Heusler ScPt2Sn: theory against experiment

Volume
- calculated, MS2: 17.42 Å³/atom
- calculated, PET-OMat-S (machine-learned potential): 18.12 Å³/atom
- calculated, DFT-PBE: 18.14 Å³/atom
- calculated, DFT-r2SCAN: 17.72 Å³/atom
- calculated, DFT-PBEsol: 17.43 Å³/atom
- calculated, DFT (LDA): 16.95 Å³/atom
- experiment: 17.28 Å³/atom (diffraction)

Lattice constant a
- calculated, DFT-PBEsol: 6.533 Å
- calculated, DFT-r2SCAN: 6.577 Å
- experiment: 6.514 Å (diffraction)